Compound  Symmetry  System  Method  Calculated band gap [eV]  lab value
tetragonal MgZn2O3  I-4m2  under biaxial strain of -2% in the (001) plane  LDA  1.6  MgZn2O3 (alloy, P63mc): band gap = 3.99 eV (film, optical transmission)
Sr3CuAg2As3  R32  at 4 GPa  HSE06  0.0  -
cubic MgNbIrZn  F-43m  -  r2SCAN  0.2  -
triclinic MgGaAlSe2Te2  P1  -  HSE06  2.6  -
rhombohedral Na2AuF  R-3m  -  HSE06  0.0  -
monoclinic TlSbF4  C2  -  HISS  5.9  -
tetragonal ordered Sn0.375Ge0.625  P-4m2  (110) plane strained biaxially by +1.5%, remaining dimensions unchanged  rSCAN  0.0  -
monoclinic Cs5F4Cl  C2/m  [100]–[010] shear strain: +1.12%  rMS-RPBEl  6.1  -